KLa2CuS6 [C2/c]; r2SCAN meta-GGA; electronic part of the relative permittivity at the r²SCAN level: 5.23
Ag6Si2O7 [P2/c]; r2SCAN meta-GGA; electronic part of the relative permittivity at the r²SCAN level: 5.26
tetragonal Br4In2Zn [P42/mcm, tetragonal]; r2SCAN meta-GGA; electronic part of the relative permittivity at the r²SCAN level: 4.76
monoclinic Ca3MgO8Si2 [C2/c, monoclinic]; r2SCAN meta-GGA; electronic part of the relative permittivity at the r²SCAN level: 3.04
KHSO4 [Pna21]; r2SCAN meta-GGA; electronic part of the relative permittivity at the r²SCAN level: 2.21
tetragonal Ge2O6Ti [P42/mnm, tetragonal]; r2SCAN meta-GGA; electronic part of the relative permittivity at the r²SCAN level: 4.99
rhombohedral Br3KMg [R3m, rhombohedral]; r2SCAN meta-GGA; electronic part of the relative permittivity at the r²SCAN level: 2.67
cubic BaF2 [Fm-3m, cubic]; r2SCAN meta-GGA; electronic part of the relative permittivity at the r²SCAN level: 2.27 [experimental value: electronic permittivity 2.16]
Si3O4BrCl3 [C2]; r2SCAN meta-GGA; electronic part of the relative permittivity at the r²SCAN level: 1.94
tetragonal K3O2Tl [P-4m2, tetragonal]; r2SCAN meta-GGA; electronic part of the relative permittivity at the r²SCAN level: 4.30
rhombohedral F3Lu [R-3, rhombohedral]; r2SCAN meta-GGA; electronic part of the relative permittivity at the r²SCAN level: 2.01 [experimental value: F3Lu (Pnma): electronic permittivity 2.529 (along a, 295 K, polarized infrared reflectance)]
TlLaSe2 [Fd-3m]; r2SCAN meta-GGA; electronic part of the relative permittivity at the r²SCAN level: 7.18
monoclinic Cl2PdSe6 [P21/c, monoclinic]; r2SCAN meta-GGA; electronic part of the relative permittivity at the r²SCAN level: 7.07
trigonal Li2MgO2 [P-3m1, trigonal]; r2SCAN meta-GGA; electronic part of the relative permittivity at the r²SCAN level: 2.88
cubic Cs2I6Pt [Fm-3m, cubic]; r2SCAN meta-GGA; electronic part of the relative permittivity at the r²SCAN level: 5.23
sulvanite Cu3S4V [P-43m, cubic]; r2SCAN meta-GGA; electronic part of the relative permittivity at the r²SCAN level: 6.83
trigonal Cl6CoCs2Li [P-3m1, trigonal]; r2SCAN meta-GGA; electronic part of the relative permittivity at the r²SCAN level: 3.18
hexagonal NaPZn [P63/mmc, hexagonal]; r2SCAN meta-GGA; electronic part of the relative permittivity at the r²SCAN level: 7.89
monoclinic NbS4 [C2/m, monoclinic]; r2SCAN meta-GGA; electronic part of the relative permittivity at the r²SCAN level: 6.17
tetragonal Ag2CsH4Rb [I-4, tetragonal]; r2SCAN meta-GGA; electronic part of the relative permittivity at the r²SCAN level: 4.83
monoclinic BiO4P [P21/m, monoclinic]; r2SCAN meta-GGA; electronic part of the relative permittivity at the r²SCAN level: 3.79
chalcopyrite GeP2Zn [I-42d, tetragonal]; r2SCAN meta-GGA; electronic part of the relative permittivity at the r²SCAN level: 10.42 [experimental value: electronic permittivity 10.07 (chalcopyrite)]
α-GaGeTe; r2SCAN meta-GGA; electronic part of the relative permittivity at the r²SCAN level: 9.92
orthorhombic AsCaNSr2 [Imma, orthorhombic]; r2SCAN meta-GGA; electronic part of the relative permittivity at the r²SCAN level: 7.47